Simulation summary

pyrite-type magnesium peroxide by HSE -> calculated electronic band gap 6.56 eV [expt.: MgO2 (Pa-3): optical gap 4.41 eV (nanostructure, UV-Vis absorption)]
C7Ni2Re2Ta9 [I4/mmm, No. 139] by r²SCAN -> mass density 15.07 g cm⁻³, formation energy ΔE_cp relative to the most competing phases 17 meV atom⁻¹, cohesive energy (E_coh) 8.05 eV per atom, N(E_F) 0.23 per eV per atom
LiGaO2 (lithium gallate) [Pmc21, No. 26] by r²SCAN -> calculated direct band gap 3.80 eV [expt.: LiGaO2 (orthorhombic, Pna21): band gap 5.6 eV]
F7SnTl [R3, No. 146] by optB86b-vdW -> mass density 5.97 g cm⁻³, formation energy ΔE_cp relative to the most competing phases 86 meV atom⁻¹
BiBr2CuTe [P-3m1, No. 164] by HSEsol -> ΔH_f -0.48 eV per atom
Rh4Si7Y4 [Imm2, No. 44] by r²SCAN -> mass density 5.92 g cm⁻³, formation energy ΔE_cp relative to the most competing phases 52 meV atom⁻¹, cohesive energy (E_coh) 5.75 eV per atom, N(E_F) 0.35 per eV per atom
Na2Ba(O2)2 [C2/m] by HSE -> calculated direct band gap 4.67 eV
LiORb [P4/nmm, No. 129] by r²SCAN -> volume 15.6 Å³ per atom [expt.: LiORb (Pnma): volume 17.11 Å³/atom (diffraction)]
K2MoF6 [I4/mmm] by r²SCAN -> maximum magnetic moment on an individual atom 1.05 μB, magnetic polarization J 0.00 T
Ge2SSe [P21/m, No. 11] by vdW-DF3-opt2 -> ΔH_f -0.29 eV per atom
LiBO2 [I-42d] by G₀W₀@r²SCAN, before the exciton -> calculated fundamental gap from G0W0 without electron–hole interaction 10.83 eV
BaBr4Pb [P2/c, No. 13] by r²SCAN+rVV10 -> net magnetization 0.00 μB per atom